r²SCAN predicts that Pd3In (Pm-3m) (+2% uniaxial strain along [001]) has a theoretical density of 11.25 g/cc, a mean NN distance of 2.803 angstrom, a shortest In–neighbor distance in the first coordination shell of 2.803 angstrom, a distance from In to its farthest first-shell neighbor of 2.844 angstrom and an average lateral strain of -0.867 %.

HSE06 predicts that In2AlGaTeSe3 (No. 8) has a theoretical density of 4.867 g/cc, a mean NN distance of 2.589 angstrom, a lattice parameter a of 6.459 angstrom, a cell length b of 12.63 angstrom, a c-axis lattice parameter of 6.598 angstrom and a conventional-cell β of 118.8 °.

HSE06 predicts that ordered In0.75Al0.25Sb (No. 160) has a theoretical density of 5.307 g/cc, a mean NN distance of 2.768 angstrom, a lattice parameter a of 4.561 angstrom, a c-axis lattice parameter of 44.73 angstrom and a ⟨d⟩ from the Sb site to its 4 NNs of 2.795 angstrom.

HSE06+D3 predicts that CaMgPCl (No. 166) has a theoretical density of 2.279 g/cc, a mean NN distance of 2.648 angstrom, a lattice parameter a of 4.186 angstrom, a c-axis lattice parameter of 37.69 angstrom and a ⟨d⟩ from the P site to its 7 NNs of 2.751 angstrom.

r²SCAN predicts that InAl2N3 (No. 9) has a theoretical density of 4.899 g/cc, a mean NN distance of 1.927 angstrom, a lattice parameter a of 5.590 angstrom, a cell length b of 9.730 angstrom, a c-axis lattice parameter of 5.554 angstrom and a conventional-cell β of 108.9 °.

r²SCAN predicts that Sc2ZrN3 (No. 164) has a theoretical density of 5.327 g/cc, a mean NN distance of 2.256 angstrom, a lattice parameter a of 3.200 angstrom, a c-axis lattice parameter of 7.844 angstrom and a ⟨d⟩ from the Zr site to its 6 NNs of 2.267 angstrom.

r²SCAN gives YPbGe (Pm) a theoretical density of 8.142 g/cc, a mean NN distance of 2.972 angstrom, a mean separation ⟨d⟩ between germanium and its 2 closest neighbors of 2.917 angstrom and a mean separation ⟨d⟩ between lead and its 2 closest neighbors of 2.917 angstrom.

r²SCAN gives Zr4TiNb3Ge4 (I-42m) a theoretical density of 7.333 g/cc, a mean NN distance of 2.754 angstrom, a lattice parameter a of 5.427 angstrom, a c-axis lattice parameter of 15.10 angstrom, a mean separation ⟨d⟩ between titanium and its 8 closest neighbors of 2.726 angstrom and a mean separation ⟨d⟩ between niobium and its 8 closest neighbors of 2.736 angstrom.

HSE06 gives CsRb3Tl2Ag2Te4 (No. 6) a theoretical density of 5.287 g/cc, a mean NN distance of 3.194 angstrom, a lattice parameter a of 5.637 angstrom, a cell length b of 4.857 angstrom, a c-axis lattice parameter of 17.48 angstrom and a conventional-cell β of 91.13 °.

HSE06 gives Cd3Ga3Sb3Se2S (No. 8) a theoretical density of 5.370 g/cc, a mean NN distance of 2.523 angstrom, a lattice parameter a of 7.470 angstrom, a cell length b of 12.94 angstrom, a c-axis lattice parameter of 7.475 angstrom and a conventional-cell β of 109.4 °.

r²SCAN+rVV10 gives Pb3Sn3Se4S2 (No. 1) a theoretical density of 6.701 g/cc, a mean NN distance of 2.797 angstrom, a lattice parameter a of 7.145 angstrom, a cell length b of 7.145 angstrom, a c-axis lattice parameter of 7.975 angstrom and a mean separation ⟨d⟩ between selenium and its 3 closest neighbors of 2.882 angstrom.

r²SCAN gives Fe3Zn (P-6m2) a theoretical density of 9.079 g/cc, a mean NN distance of 2.374 angstrom, a lattice parameter a of 2.480 angstrom, a c-axis lattice parameter of 7.999 angstrom and a ⟨d⟩ from the Fe site to its 12 NNs of 2.450 angstrom.

r²SCAN gives ordered Ge0.6875Sn0.3125 (No. 156) a theoretical density of 5.435 g/cc, a mean NN distance of 2.550 angstrom, a lattice parameter a of 4.197 angstrom, a c-axis lattice parameter of 27.90 angstrom and a ⟨d⟩ from the Sn site to its 4 NNs of 2.701 angstrom.

r²SCAN predicts that Zn4TeSe3 (Pm-3m) has a theoretical density of 6.484 g/cc, a mean NN distance of 2.716 angstrom, a lattice parameter a of 5.433 angstrom and a ⟨d⟩ from the Zn site to its 6 NNs of 2.716 angstrom.

PBEsol gives GdCo2Ge2 (No. 139) (remark: not the ground state) a theoretical density of 9.052 g/cc, a mean NN distance of 2.458 angstrom, a lattice parameter a of 3.917 angstrom, a c-axis lattice parameter of 10.05 angstrom and a ⟨d⟩ from the Gd site to its 16 NNs of 3.121 angstrom. Experimentally, GdCo2Ge2 (I4/mmm) has a = 3.99, c = 10.1 Å (ThCr2Si2-type tetragonal, 300 K, powder x-ray diffraction).

r²SCAN+D3(BJ) gives Ge3SeS5 (No. 156) a theoretical density of 4.170 g/cc, a mean NN distance of 2.423 angstrom, a lattice parameter a of 3.439 angstrom, a c-axis lattice parameter of 17.77 angstrom and a ⟨d⟩ from the Ge site to its 6 NNs of 2.428 angstrom.